First-principles data

With HSE06@PBE, we obtain for CdZn3S4 (Amm2) a calculated smallest direct gap of 2.638 eV. In the lab, Cd0.25Zn0.75S (alloy, P63mc) shows a band gap of 3.2 eV (film, optical absorption). Calculations on Ta2NbN3 (P3) (-2.4% uniaxial strain along [11-20]) with DFT (PBEsol) yield an energy relative to the unstrained cell of 9.186 meV/atom and a uniaxial stress, positive in tension of -10.56 GPa. Calculations on rocksalt thallium(I) chloride (Fm3̄m) with DFT (r2SCAN) yield a volume of 33 Å³ per atom. When TlCl (Pm-3m) is measured, the volume is 29.68 Å³/atom (diffraction). With DFT (r2SCAN), we obtain for Si₈C₃Ge₅ (Pm) (external pressure of 4 GPa) a lattice constant a of 5.910 Å, a lattice constant b of 3.617 Å, a lattice constant c of 12.42 Å, a density of 3.901 g/cm³, a mean distance to the nearest neighbour of 2.094 Å and a shortest distance from C to its first shell of neighbours of 1.889 Å. Calculations on manganese(II) sulfide (MnS) (Fm3̄m) with DFT (PBE) (remark: not the ground state) yield an elastic Debye temperature of 380.1 K. When it is measured, the Debye temperature is 419 K (NaCl type, from elastic constants). Calculations on Ga₂InBN₄ (Pm) with vdW-DF yield a calculated band gap of 1.5 eV. Calculations on isoferroplatinum (Pt₃Fe) with WC (remark: not the ground state) yield a net magnetic moment of 1.1 μB per atom. Experiment gives Pt3Fe (disordered, Fm-3m) a saturation moment per atom of 1 μB (disordered by plastic deformation, 24.9 at.% Fe). Calculations on zinc-blende InSb (F-43m) with DFT (PBEsol) yield a bulk modulus of 43 GPa. Experiment gives it a bulk modulus of 48.31 GPa. Calculations on elpasolite Cs₂NaInF₆ with PET-OMat-S (machine-learned potential) yield a bulk modulus of 33 GPa. Calculations on Hf4MoN5 (R-3m) with MACE-MPA-0 (machine-learned potential) yield a bulk modulus of 271 GPa. With DFT (r2SCAN), we obtain for ordered PbS₀.₃₇₅Se₀.₆₂₅ (C2/m) a mean distance from the Pb site to its 6 nearest neighbours of 3.051 Å. Calculations on NdFeSi (P4/nmm) (under biaxial strain of -1.5% in the (001) plane) with DFT (PBE) yield a density of states within about 0.2 eV of the Fermi level of 1.751 states/eV per atom, a spin polarisation near the Fermi level of 53.30 %, a largest spin moment on one atom of 3.065 μB, an energy relative to the unstrained cell of 5.643 meV/atom and a mean in-plane stress, positive in tension of -3.040 GPa. Calculations on Pb₃Hg₃Sb₂WO₁₄ (P321) with DFT (PBE) yield a formation energy of -1.1 eV per atom. Calculations on HfZr₂TiO₈ (I4̄2m) (+1.5% axial strain along [110] at fixed cross-section) with DFT (r2SCAN) yield a calculated band gap of 3.8 eV. With PET-OMat-S (machine-learned potential), we obtain for ordered HgS₀.₆Se₀.₄ (I4̄m2) a lowest optical phonon at the zone centre (negative if imaginary) of 19.99 cm⁻¹. With DFT (PBE), we obtain for Mg₄SSeTe₂ (Pm) (external pressure of 1.5 GPa) a mean electron effective mass of 0.21 electron masses.